Computed values

Crystal, Space group, lab value, Method, ΔHf [eV per atom]
Ti2GeC MAX phase, -, -, r2SCANh, -0.90
Sm4Pd4Si3, C2/c, -, DFT (r2SCAN), -0.94
MoPt2-type VPt2, -, formation enthalpy = -111.6 kJ/mol (direct synthesis calorimetry at 1473 K), PBE0, -0.74
Sr3Ca2P3, P63/mcm, -, r2SCAN+rVV10, -1.22
Rb5UO6, C2/m, -, DFT (r2SCAN), -2.15
NiPd6Ag, P4/mmm, -, DFT (r2SCAN), -0.01
K3BiF7, Cm, -, DFT (r2SCAN), -2.69
BaEr2ZnO5, Pnma, -, r2SCAN0, -3.25
La6OsCl11, C2/m, -, r2SCAN+rVV10, -2.43
orthorhombic ZnSb, Pbca, formation enthalpy = -0.0781 eV/atom (298 K), vdW-DF-cx, 0.00
Pt2Si (diplatinum silicide), I4/mmm, formation enthalpy = -213.4 kJ/mol, PBE0, -0.85
MgZr2C, R3m, -, DFT (r2SCAN), -0.53
LaYC, C2/m, -, r2SCAN+rVV10, -0.29
La20Fe8C12Te7, Fm-3m, -, DFT (r2SCAN), -0.78
La2Sc2Si2N, I4/mmm, -, DFT (r2SCAN), -1.21
V2GeC, P63/mmc, -, PBE0, -0.57